First-principles data

[a hybrid's calculation of manganese's light (HSE06 ΔSCF on r²SCAN+U's structure, scaled to measurement)] Sr2SbAs3O12 (space group P-31m): Mn²⁺ emission energy = 2.57 eV
[r²SCAN+rVV10] InBiSr2S5 (space group Cmc2_1), (113) surface: E_surf = 0.7 J m-2
[r²SCAN+U+rVV10] Ni(NO3)2 (space group I41/a): atomic volume = 13 Å³/atom; vs lab value: Ni(NO3)2 (Pa-3): volume 10.85 Å³/atom (diffraction)
[r²SCAN] Y3Ba4NaH6O6 (space group P2_1/c): atomic volume = 17 Å³/atom